With r²SCAN, against HSE06's band edges, we obtain for Al on C's site in C in Fd-3m a donor ionisation energy (E_C − E_D) of 4.85 eV, an acceptor level position above E_v of 1.24 eV and an energy separation between the deepest defect level and the nearest band edge of 1.24 eV. Calculations on ZnCs2Te2 in Ibam, orthorhombic with G0W0@r²SCAN yield a theoretical fundamental band gap from G₀W₀ of 3.66 eV. Calculations on nickel at an interstitial site in ordered Hf1.5Zr0.5N in C2/m, monoclinic with DFT-r2SCAN yield an E_b of one added Ni atom of -1.00 eV, a volume change on inserting one Ni atom of 12.5 Å³ and a change in total magnetic moment of the cell on adding one Ni atom of 0.00 Bohr magnetons. With DFT-r2SCAN, we obtain for Ni2AlO4 in Fd-3m (remark: the magnetic order is undecided) a net spin moment of 0.43 Bohr magnetons per atom. Calculations on SrGa2O7B2 in R-3c, rhombohedral with r²SCAN+rVV10 yield an atomic volume of 14.5 Å3/atom. In the lab, SrGa2O7B2 (Cmcm) shows a volume of 11.67 Å³/atom (diffraction). With DFT-r2SCAN, we obtain for Pt3Ca2O8 in R-3m, rhombohedral a ρ_calc of 7.67 g cm⁻³, a signed distance to the hull of all other phases (positive above) of -19 meV/atom and a cohesive energy of 4.92 eV/atom. With DFT-r2SCAN, we obtain for AlGeSe3 in P-31m, trigonal an E_form of -0.62 eV/atom. With DFT-r2SCAN, we obtain for VBe15O16 in P1, triclinic (remark: the magnetic order is undecided) a largest atomic magnetic moment of 2.02 Bohr magnetons, a saturation magnetic polarisation J_s of 0.15 T and a ferromagnetic stabilization energy relative to the lowest competing magnetic order of 0.0 meV per magnetic atom. With the study of adsorption in HSE06 (starting from r²SCAN's structures), we obtain for a Zr3Ge(110) slab in P42/n, tetragonal an E_ads(O) from HSE06 of -2.497 eV. Calculations on ordered Hf0.875Ti0.125O2 in F-43m, cubic (no spin) with r²SCAN0 yield an atomic volume of 10.7 Å3/atom. With r²SCAN+rVV10, we obtain for β-HfNI a B_0 of 55 GPa. With DFT-r2SCAN, we obtain for AuAsN2 in I-42d, tetragonal an E_form of 0.80 eV/atom. With DFT-HSE06, we obtain for Ta2Sr2O7 in Fd-3m, cubic a theoretical E_g (direct) of 3.08 eV and a theoretical band gap including spin-orbit coupling of 3.02 eV. In experiments on Ta2Sr2O7 (Cmcm), the band gap is 4.6 eV. With DFT-r2SCAN, we obtain for S at infinite dilution in AlZr4C2 in Cmcm, orthorhombic an enthalpy of solution of S substituting for C of -3.78 eV, an E_sol(S_C) at the solubility limit of 0.10 eV and a misfit volume of substitutional sulfur on the carbon sublattice of 9.5 Å³. With DFT-r2SCAN, we obtain for CuBe in Pm-3m a theoretical energy gap of 0.00 eV. With r²SCANh, we obtain for ordered Ga2GeTe0.125S0.875 in I-4, tetragonal a net spin moment of 0.00 Bohr magnetons per atom. With DFT (LDA), we obtain for the (021) surface of Ca2InN in Cmcm an E_surf of 0.88 J m⁻². Calculations on WO2F2 in Pmc21, orthorhombic with r²SCAN+D4 yield a net spin moment of 0.00 Bohr magnetons per atom. Calculations on paraelectric SbSI with r²SCAN+rVV10 yield a net spin moment of 0.00 Bohr magnetons per atom. Calculations on GaHf2C in P63/mmc, hexagonal with DFT-r2SCAN yield a net spin moment of 0.00 Bohr magnetons per atom. Calculations on helium at an interstitial site in ThPd2O4 in I41/a, tetragonal with DFT-r2SCAN yield an E_b of one added He atom of -2.11 eV, a volume change on inserting one He atom of 5.0 Å³ and a change in total magnetic moment of the cell on adding one He atom of 0.00 Bohr magnetons. With DFT-r2SCAN, we obtain for Zn32S31 in R3m, rhombohedral (no spin) a ρ_calc of 4.16 g cm⁻³ and a cohesive energy of 3.14 eV/atom. With DFT-r2SCAN, we obtain for Nd2As4O9 in P-1, triclinic (remark: 4f moments left out) a net spin moment of 0.00 Bohr magnetons per atom. With r²SCAN, against HSE06's band edges, we obtain for iodine at an interstitial site in SnAl4O7 in Pmn21, orthorhombic a donor ionisation energy (E_C − E_D) of 2.64 eV, an acceptor level position above E_v of 3.01 eV and an energy separation between the deepest defect level and the nearest band edge of 2.03 eV. Calculations on Fe5Co3 in Im-3m with DFT-r2SCAN yield an E_form of -0.18 eV/atom. Calculations on Ni7Mn in Fm-3m, cubic with DFT-r2SCAN yield an E_form of -0.08 eV/atom. Calculations on a Co4MgSc5(001) slab in P4/mmm, tetragonal with DFT-r2SCAN (remark: on the Sc side of (001), C next to Sc, H to Co and Sc) yield a r²SCAN co-adsorption energy of adjacent CH4 fragments of -0.74 eV. Calculations on MoTa12Bi3O36 in P1, triclinic with DFT-r2SCAN (remark: the magnetic order is undecided) yield a largest atomic magnetic moment of 1.59 Bohr magnetons, a saturation magnetic polarisation J_s of 0.05 T and a ferromagnetic stabilization energy relative to the lowest competing magnetic order of 0.0 meV per magnetic atom. Calculations on Sr2SiS4 in P21/m, monoclinic with r²SCAN+rVV10 yield a ρ_calc of 3.26 g cm⁻³, a signed distance to the hull of all other phases (positive above) of -65 meV/atom and a cohesive energy of 4.84 eV/atom. As measured, Sr2SiS4 (P21/m) has a density of 3.18 g/cm³ (monoclinic, direct density measurement). Calculations on a Sc3SeS3(100) slab in I4132, cubic with DFT-r2SCAN (remark: on (100), next to Sc) yield an energy barrier for H2 dissociation from the molecularly adsorbed state (r²SCAN) of 1.15 eV, an activation barrier E_a for dissociative adsorption of H2(g) calculated with the r2SCAN functional of 0.966 eV, a r²SCAN co-adsorption energy of adjacent H2 fragments of 0.53 eV and a transition-state (TS) energy for H2 splitting at the r2SCAN level of 0.97 eV. Calculations on Zn2FeP2O8 in P-3, trigonal with r²SCAN+U yield an elastic shear modulus of 30 GPa and a modulus of elasticity in tension of 82 GPa. Calculations on MoSr3O6 in R-3, rhombohedral with r²SCAN+rVV10 yield a ρ_calc of 4.79 g cm⁻³, a signed distance to the hull of all other phases (positive above) of 44 meV/atom and a cohesive energy of 5.77 eV/atom.